First-principles data

tetragonal NaSr7Cu8O16 (No. 139) by r2SCAN+U -> volume 13 Å³ per atom
rhombohedral Mn3WO6 (No. 148) by r2SCAN+U+rVV10 -> volume 12 Å³ per atom [expt.: volume 11.96 Å³/atom (diffraction)]
tetragonal Ti3TcZn2 (No. 123) by r2SCAN -> volume 15 Å³ per atom
cubic ordered CdTe0.25Se0.75 (No. 215) by r2SCAN+rVV10 -> volume 30 Å³ per atom
orthorhombic Hf3InN (No. 63) by r2SCANh -> volume 18 Å³ per atom
trigonal Cs2Mg3SnP4 (No. 164) by r2SCAN+rVV10 -> volume 28 Å³ per atom
monoclinic RbNaZnP2O7 (No. 14) by r2SCAN -> volume 15 Å³ per atom
LiLa2RuO6 (P21/c) by PBEsol -> volume 12 Å³ per atom [expt.: volume 12.20 Å³/atom (diffraction)]
orthorhombic Ta2Nb2Pd (No. 69) by r2SCAN -> volume 17 Å³ per atom
orthorhombic Mg3Au2Ga3 (No. 63) by r2SCAN -> volume 19 Å³ per atom
rhombohedral RbNiAsO4 (No. 148) by HSE06 -> volume 16 Å³ per atom
RbWCl6 (C2/c) by r2SCAN -> volume 28 Å³ per atom